Computed values

When wurtsalt ZnZrN2 ((0001) biaxial strain, ε_∥ = +3%, ε_⊥ = 0) is calculated with PET-MAD-S 1.6 (machine-learned potential), the strain energy is 31.29 meV atom⁻¹ and the average in-plane stress (tensile positive) is 12.71 GPa. We ran DFT (PBEsol) on Rb2LiIrI6 in P-3m1 (at 1 GPa) and found that its volume is 34.4 Å³/atom. When InAl3As3Bi in P3m1 is calculated with DFT-LDA, the ΔH_f is -0.23 eV/atom. We ran MN12-SX on TaCr2 in Fd-3m (+2% uniaxial strain along [111], other dimensions held) and found that its mean density of states in a window of roughly ±0.2 eV centred on E_F is 0.488 states/eV per atom. In experiments on La3InN (Pm-3m), a = 5.11 Å (experimental value quoted from Zhao et al.) and the density is 6.821 g/cm³ (cubic, calculated from X-ray lattice parameter). We ran DFT (PBEsol) on antiperovskite La3InN in Pm-3m and found that its unit-cell parameter a is 5.064 Å, its density is 6.976 g cm⁻³, its average nearest-neighbour interatomic distance is 2.742 Å and its average distance from La to its 2 nearest neighbors is 2.532 Å. When YInO3 in Pnma is calculated with MACE-MPA-0 (machine-learned potential), the lowest ω_opt(Γ) (< 0 if imaginary) is 50.69 cm-1. We ran SevenNet-0 (machine-learned potential) on Na2SiSO6 in R3 and found that its elastic tensor component C44 is 36.37 GPa, its isotropic Poisson ratio (VRH) is 0.277, its longitudinal acoustic velocity (polycrystalline average) is 7.533 km s⁻¹, its v_t (polycrystal) is 4.184 km s⁻¹ and its Debye temperature (elastic) is 643.1 K. We ran r2SCAN meta-GGA on FeCo2AlC in P4/mmm (ε_biax = -1% in the (100) plane) and found that its lattice parameter c is 3.687 Å, its density is 6.808 g cm⁻³, its average nearest-neighbour interatomic distance is 2.012 Å, its smallest first-neighbour distance of cobalt is 1.861 Å, its maximum first-shell bond length around cobalt is 1.890 Å and its strain perpendicular to the (100) plane is 0.559 %. When In2Al4P5Sb in P3m1 is calculated with TASK, the average electron effective mass is 0.37 m0. In the lab, NiSe (phase not stated) shows a formation enthalpy of -14.1 kcal/mol (298 K). When NiSe (nickel monoselenide) in Fm-3m is calculated with RPA@r2SCAN (remark: doubtful: it includes the strain energy of another functional's geometry), the ΔH_f is -0.21 eV/atom. When Hg3SbS4 in P-43m is calculated with optB88-vdW, the volume is 29.7 Å³/atom. When InB3N4 in P-43m is calculated with GFN1-xTB (tight binding), the average electron effective mass is 0.65 m0. We ran DFT (PBEsol) on V4Fe in I4/m (P = 6 GPa) (remark: without LO-TO splitting) and found that its maximum zone-center phonon frequency (no LO-TO splitting) is 349 cm-1. We ran DFT (PBEsol) on In3AlAs2Sb2 in Fmm2 and found that its Debye temperature (elastic) is 231.9 K. When TiW in Imma is calculated with r2SCAN meta-GGA, the mean density of states in a window of roughly ±0.2 eV centred on E_F is 1.085 states/eV per atom, the mean Fermi speed is 3.503 10⁵ m/s, the free-carrier plasma energy averaged over all directions is 5.126 eV and the product of resistivity and electron mean free path, averaged over directions is 8.036 10⁻¹⁶ Ω m². We ran r2SCAN meta-GGA on hexagonal tungsten silicide ([11-20] axis strained by +1.6%, remaining dimensions unchanged) and found that its lowest ω_opt(Γ) (< 0 if imaginary) is 155.1 cm-1.